Simulation summary

* ThSi2-type barium digermanide (No. 141): HSE06 (remark: doubtful: it includes the strain energy of another functional's geometry) energy of formation -0.51 eV/atom
* monoclinic SrRu₂S₄O₂ (No. 5), +2% biaxial strain in the (001) plane: HSE06 calculated band gap 0.00 eV
* tetragonal ordered Mg₀.₂Zn₀.₈Se₀.₄Te₀.₆ (No. 119), -1.2% uniaxial strain along [001]: HSE06 lattice constant a 4.288 Å, lattice constant c 29.57 Å, density 5.048 g/cm³, mean distance to the nearest neighbour 2.587 Å, shortest distance from Mg to its first shell of neighbours 2.580 Å, longest distance from Mg to its first shell of neighbours 2.580 Å
* tetragonal ordered TiPtNiIn₀.₅Al₀.₅ (No. 115), at 6 GPa: r²SCAN volume 14.2 Å³/atom
* hexagonal Au₂Sn₃In (No. 187): r2SCAN+SOC density of states within about 0.2 eV of the Fermi level 0.484 states/eV per atom
* monoclinic ordered SrBr₁.₇₅Cl₀.₂₅ (No. 6): DD-RSH-CAM calculated band gap 7.40 eV
* YRu2Ga2C (P4/mmm), on the lattice of YFe2Ga2C: r²SCAN density of states within about 0.2 eV of the Fermi level 0.457 states/eV per atom
* hcp gold: PBEsol lowest optical phonon at the zone centre (negative if imaginary) 40.60 cm⁻¹
* tetragonal lanthanum orthovanadate (No. 141): PET-OMAD-S (machine-learned potential) elastic constant C44 20.10 GPa, Poisson's ratio (Hill average) 0.286, longitudinal speed of sound in a polycrystal 4.696 km/s, transverse speed of sound in a polycrystal 2.572 km/s, elastic Debye temperature 342.7 K
* hexagonal GaSe (gallium monoselenide) (No. 194), started as NiAs type: r2SCAN+D3(BJ) calculated band gap 0.00 eV; vs experiment: GaSe (layered hexagonal, P-6m2): band gap 2.12 eV (77 K)
* scheelite-type barium tungsten oxide (No. 88): PBEsol shear modulus (Hill average) 25.12 GPa, Young's modulus (Hill average) 66.54 GPa, elastic constant C11 98.10 GPa, elastic constant C12 59.65 GPa, elastic constant C13 44.13 GPa, elastic constant C33 83.16 GPa
* tetragonal LaZn₂Sb (No. 123): vdW-DF-C09 (remark: doubtful: it includes the strain energy of another functional's geometry) energy of formation -0.37 eV/atom
* MgZnSSe (R3m): PBEsol volume 22.5 Å³/atom
* alpha-GeTe (R3m), +2.25% shear strain between [0001] and [1-100]: PBEsol (remark: without LO-TO splitting) top optical phonon 122 cm-1; vs experiment: unstrained GeTe (rhombohedral, R3m): highest zone-centre phonon 122 cm⁻¹ (A1 mode, Raman)
* cubic Ba₃PCl₃ (No. 221): PET-OMAD-S (machine-learned potential) (remark: without LO-TO splitting) top optical phonon 165 cm-1
* monoclinic Pb₃O₄ (trilead tetraoxide) (No. 14): HSE06 calculated band gap 2.72 eV; vs experiment: Pb3O4 (P42/mbc): band gap 2.1 eV (powder, optical)